Simulation summary

Task: estimate the HSE06+D3 result for Bi4GeTe7 [P-3m1].
Answer: enthalpy of formation -0.23 eV/atom
Measurements on Bi4GeTe7 (P-3m1) find a formation enthalpy of -231.7 kJ/mol (powder, 298 K, EMF of concentration cells).

Task: estimate the strained cells' stresses (r2SCAN+rVV10) result for trilithium phosphide [P6$_3$/mmc].
Answer: longitudinal modulus C$_L$ as entered in AMSET 91 GPa

Q: What does r2SCAN give for Y3SnSe2 [C2/c]?
A: The bandwidth of hyperbolic dispersion is 0.00 eV, the chroma is 2, the L* value is 65.8, the CIELAB red–green component is -1, the b* (yellowness/blueness) is -1 and the minimum plasma energy over polarizations is 3.64 eV.

Q: What does isotropic Eliashberg theory in r2SCAN give for P$_2$STb$_3$ [Immm]?
A: The superconducting critical temperature T$_c$ (isotropic Migdal–Eliashberg, r2SCAN, with any spin–orbit coupling correction) is 0.0 K.

Q: What does r2SCAN give for the (110) face of iron disilicide [Cmce] (no spin)?
A: The surface energy γ is 1.91 J m-2.

Q: What does r2SCAN give for PrHfSbO6 [#149]?
A: The enthalpy of formation is -2.91 eV/atom.

Q: What does r2SCAN give for ordered Ta$_{0.6}$Nb$_{0.4}$ [I4/mmm]?
A: The average volume per atom is 18.0 Å³ per atom.

Q: What does r2SCAN give for N$_3$OSc$_4$ [Cmmm]?
A: The magnetization M is 0.00 Bohr magnetons per atom.

Task: estimate the Boltzmann equation in the hybrid HSE06 result for AlGaO$_3$ [Pna2$_1$].
Answer: fraction of the lattice thermal conductivity due to wave-like tunneling at 300 K with the HSE06 hybrid functional 18.74 %, anisotropy factor κ$_{lat}$(max)/κ$_{lat}$(min) at T = 300 K from the BTE with the HSE06 hybrid functional 1.22, phonon thermal conductivity κ$_{ph}$ in the direction where it is lowest, from the Boltzmann equation with HSE06 at 300 K 3.72 W/m·K, average frequency-normalised phonon broadening at 300 K at the HSE06 level 1.9 % and orientationally averaged κ$_{ph}$ at T = 300 K from the BTE with HSE06 force constants 4.10 W/m·K

Task: estimate the r2SCAN result for CsLa2Ti2NbO10 [P4mm].
Answer: average volume per atom 14.5 Å³ per atom

Task: estimate the AMSET without the carriers' screening of phonons (r2SCAN's bands fitted to HSE06's, with spin-orbit coupling) result for AlCdSSb [R3m].
Answer: AMSET-calculated electron mobility μ$_e$ at 900 K 72 cm²/Vs, maximum n-type power factor at 900 K (AMSET) 7.3 μW/(cm K²), S (AMSET, n$_e$ = 10¹⁹ cm⁻³, T = 900 K) -242 μV K⁻¹, maximum figure of merit zT under electron doping at 900 K using an assumed lattice thermal conductivity 0.47, AMSET electron mobility along the second-best axis at 900 K 64 cm²/Vs and intrinsic electron–polar-phonon scattering rate at 900 K 104.5 per ps

Task: estimate the r2SCAN result for huntite-type dysprosium aluminoborate.
Answer: average volume per atom 9.0 Å³ per atom
Measurements on DyAl3(BO3)4 (R32) find a volume of 9.02 Å³/atom (100 K, diffraction).

Task: estimate the r2SCAN+rVV10 result for the (110) surface of Sc11Rh4In9 [Cmmm].
Answer: WF 3.65 eV

Q: What does r2SCAN give for the (01$\bar{1}$2) face of Au$_6$Ge$_3$Sr$_2$ [R$\bar{3}$c]?
A: The surface energy γ is 0.50 J m-2.

Task: estimate the r2SCAN result for La$_3$O$_{14}$Ti$_4$Y [R$\bar{3}$m].
Answer: calculated E$_g$^dir 3.30 eV

Task: estimate the HSE06 result for GeMgN$_4$Sr$_3$ [Pnna].
Answer: calculated VBM–CBM gap 2.58 eV

Q: What does r2SCAN give for OSn$_2$Ti$_6$ [I4/mmm]?
A: The average volume per atom is 16.0 Å³ per atom.

Q: What does AMSET (on r2SCAN's bands) give for AlCuSe$_4$Zn$_2$ [I$\bar{4}$2m]?
A: The electron mobility in the photodiode is 506.7 cm²/Vs and the μ$_p$ in the photodiode is 30.3 cm²/Vs.

Task: estimate the DD-r2SCANH with spin-orbit coupling result for RbS$_3$Sn [P$\bar{1}$].
Answer: calculated VBM–CBM gap 3.14 eV

Task: estimate the r2SCAN, quasi-harmonic to first order result for B3 beryllium selenide.
Answer: r2SCAN-calculated average linear thermal expansivity at T = 300 K 7.7 ppm/K, r²SCAN mean coefficient of linear thermal expansion (CLTE) between 300 and 1000 K 9.6 ppm/K, average Grüneisen parameter at 300 K (r2SCAN) 0.94 and (∂P/∂T)_V at 300 K (r2SCAN) 1.79 MPa/K

Task: estimate the r2SCAN+rVV10 result for the (201) face of Ag$_2$SSnTe$_2$ [Cmc2$_1$] (remark: perhaps lowered by a distortion).
Answer: surface energy γ 0.38 J m-2

Task: estimate the HSE06 result for BeCd$_4$Te$_5$ [I$\bar{4}$].
Answer: calculated E$_g$^dir 1.91 eV

Task: estimate the r2SCAN result for C$_4$InTa$_8$ [C2/m].
Answer: average volume per atom 14.3 Å³ per atom

Q: What does r2SCAN give for GeNV$_2$ [P6$_3$/mmc]?
A: The shear modulus of elasticity is 84 GPa and the Young's modulus of elasticity is 215 GPa.

Task: estimate the r2SCAN+rVV10 result for GeHf$_3$N [Cmcm].
Answer: average volume per atom 16.0 Å³ per atom

Task: estimate the HSE06 with spin-orbit coupling result for Al$_2$GeTe [I$\bar{4}$2d].
Answer: minimum direct gap minus fundamental gap from HSE06 with spin-orbit coupling 0.00 eV and HSE06 band gap reduction due to spin-orbit coupling 0.16 eV

Q: What does r2SCAN+rVV10, from the optical spectrum give for Nd4AsTe3 [C2/m]?
A: The plasma frequency of the conduction electrons is 3.46 eV.

Task: estimate the r2SCAN result for the (112) surface of Cu2ZnGeTe4 [I-42m].
Answer: surface energy γ 0.39 J m-2

Task: estimate the an index that was given by hand result for ordered Zr$_{0.25}$Ti$_{0.75}$N [Cmmm] (gap: HSE06) (remark: with an index that was given by hand).
Answer: mask's best-focus shift between two pitches 7.4 nm, thickness for OD 3 at 193 nm 59 nm, dense L/S contrast of the mask 99.2 %, film RI at 193 nm 2.62 and imaginary refractive index k of the film at 193 nm 1.74

Task: estimate the r2SCAN result for Al$_2$InN$_3$ [P6$_3$mc].
Answer: average volume per atom 12.1 Å³ per atom

Task: estimate the isotropic Eliashberg theory in r2SCAN result for AlMg [P4/mmm].
Answer: superconducting T$_c$ within the isotropic approximation to Eliashberg theory 0.6 K

Task: estimate the r2SCAN+rVV10 result for tetragonal BiOCl [P4/nmm].
Answer: κ$_L$ along a at 300 K (BTE, r2SCAN) 5.30 W/m·K, b-axis lattice thermal conductivity at 300 K from the Boltzmann transport equation with r2SCAN 5.30 W/m·K, lattice contribution to the c-axis thermal conductivity at 300 K from Boltzmann transport theory at the r2SCAN level 1.41 W/m·K, cutoff MFP giving half of the total lattice thermal conductivity at 300 K by the BTE with the r2SCAN meta-GGA 13.2 nm, κ$_L$ (avg., isotopically pure, 300 K, r2SCAN-BTE) 4.04 W/m·K and four-phonon contribution to the total scattering rate of heat-carrying phonons at 300 K (dispersion-corrected r2SCAN) 9.3 %
When it is measured, the thermal conductivity is 1.2 W/(m K) (polycrystal, in the basal plane, 295 K).